## Hg2SnBr6, sheet
PBE+D3(BJ) results
EA: 5.01 eV

## orthorhombic Ba₄Ti₃O₁₀ in Cmce, No. 64, -1.2% axial strain in the [010] direction
MACE-MPA-0 (machine-learned potential) results
V/N: 14.2 Å3/atom

## monoclinic CSi₃O₈ in C2/m, No. 12
PBEsol results
remark: doubtful: two programs disagree under PBEsol
effective mass of electrons: 0.78 mₑ

## tetragonal NaIn₂ in I4/mmm, No. 139
MACE-MPA-0 (machine-learned potential) results
heat of formation: -0.11 eV per atom

## rhombohedral ScInGa₂O₆ in R3, No. 146, (0001) plane strained biaxially by +2.25%, remaining dimensions unchanged
PBEsol results
mean NN distance: 1.998 Å
minimum first-shell coordination distance d_min of O: 1.963 Å
maximum distance from O to its first-shell neighbors: 2.266 Å

## rhombohedral Sc₂InAlO₆ in R3, No. 146, at 4 gigapascals
r2SCAN+D3(BJ)-ATM results
calculated bandgap: 4.69 eV

## monoclinic CdGaS₂Cl in P2/m, No. 10
revPBE results
calculated smallest valence-to-conduction band gap at the same k-point: 0.854 eV

## trigonal Co₂Ni₂SiGe in P3m1, No. 156
PBEsol results
total magnetic moment per atom: 0.03 μB per atom

## LiMnPO4 in I-4
revPBE results
largest local magnetic moment (spin contribution): 4.621 μB
lab value: LiMnPO4 (Pnma): ordered moment = 4.29 μB (for Mn)

## HfMoCN in Pm, +1% biaxial strain in the (001) plane
PBE results
near-Fermi-level density of states (DOS, window half-width ≈ 0.4 eV): 0.350 states/eV per atom

## MoWN2 in P3m1
SevenNet-l3i5 (machine-learned potential) results
V/N: 10.5 Å3/atom

## TiO2 in P3121, +1.2% biaxial strain in the (0001) plane
MACE-MPA-0 (machine-learned potential) results
V/N: 20.0 Å3/atom
lab value: unstrained TiO2 (P42/mnm): volume = 10.38 Å³/atom (diffraction)

## half-Heusler MgCuBi, biaxial ε∥ = +0.75%, (110) plane
PBEsol results
V/N: 21.4 Å3/atom

## alpha-Cr₂O₃, at 7.5 gigapascals
PBE results
total magnetic moment per atom: 0.00 μB per atom

## α-Ta₂C
WC results
near-Fermi-level density of states (DOS, window half-width ≈ 0.2 eV): 0.235 states/eV per atom

## tetragonal HfTi₆N₇ in I4/mmm, No. 139, biaxial ε∥ = -2%, (001) plane
PBEsol results
near-Fermi-level density of states (DOS, window half-width ≈ 0.4 eV): 0.386 states/eV per atom
strain energy per atom: 18.44 meV per atom
mean biaxial stress (tension positive): -16.26 GPa

## HfZrPt6B in P4mm
vdW-DF-cx results
remark: doubtful: it includes the strain energy of another functional's geometry
heat of formation: -0.89 eV per atom

## ordered Cd₀.₅Zn₀.₅Cl₂, 2D sheet, biaxial in-plane strain ε = +2.4%
LDA results
VBM depth below vacuum: 8.05 eV

## monoclinic SnCl₄ in P2/c, No. 13
PBE+D3(BJ) results
remark: doubtful
V/N: 27.0 Å3/atom

## SnGeSi4N8 in Pm, +0.8% biaxial strain in the (001) plane
GFN1-xTB (tight binding) results
hole effective mass (harmonic mean over directions): 2.368 mₑ
strain energy per atom: 1.286 meV per atom
mean biaxial stress (tension positive): 2.257 GPa

## orthorhombic CaCdAsI in Pmm2, No. 25, at 1 gigapascals
LDA results
V/N: 34.9 Å3/atom

## Zr3TiO8 in C222, -2.25% biaxial strain in the (100) plane
PBE+U results
remark: doubtful: it includes the strain energy of another functional's geometry
strain energy per atom: 15.36 meV per atom

## MoZrSe4 in P-6m2
LDA results
remark: without LO-TO splitting
highest phonon wavenumber at q = 0 (without LO–TO splitting): 316 cm⁻¹

## cubic K₂TaNbO₆ in Fm3̄m, No. 225
PBEsol results
heat of formation: -2.68 eV per atom

## rhombohedral Li₈HfO₆ in R3̄, No. 148
PBE results
remark: without LO-TO splitting
highest phonon wavenumber at q = 0 (without LO–TO splitting): 662 cm⁻¹

## rhombohedral ScInO₃ in R3c, No. 161, biaxial ε∥ = -0.75%, (101̄0) plane
PBE results
calculated smallest valence-to-conduction band gap at the same k-point: 2.922 eV

## Pb2ZrTiO6 in P4mm, +2.4% biaxial strain in the (001) plane, other dimensions held
PBEsol results
strain energy per atom: 14.71 meV per atom
mean biaxial stress (tension positive): 6.862 GPa

## monoclinic WMo₂ReS₈ in Cm, No. 8, -3% axial strain in the [010] direction
r2SCAN+D3(BJ) results
near-Fermi-level density of states (DOS, window half-width ≈ 0.4 eV): 0.205 states/eV per atom
strain energy per atom: 9.703 meV per atom
tension-positive uniaxial stress: -6.111 GPa

## PbO, 2D sheet, biaxial in-plane strain ε = +0.5%
MACE-MPA-0 (machine-learned potential) results
strain energy per atom: 0.325 meV per atom
average in-plane stress (tensile positive): 0.243 N/m

## tetragonal WSiC₂ in I4̄2d, No. 122, biaxial ε∥ = +2%, (001) plane
PBEsol results
unit cell dimension a: 4.716 Å
c-axis lattice parameter: 8.440 Å
density: 8.349 g/cm3
mean NN distance: 1.939 Å
minimum first-shell coordination distance d_min of Si: 1.902 Å
maximum distance from Si to its first-shell neighbors: 1.902 Å

## WReS₄, 2D sheet
vdW-DF-cx results
heat of formation: -0.69 eV per atom

## YIn3N4 in Pmmm
PBEsol results
V/N: 13.0 Å3/atom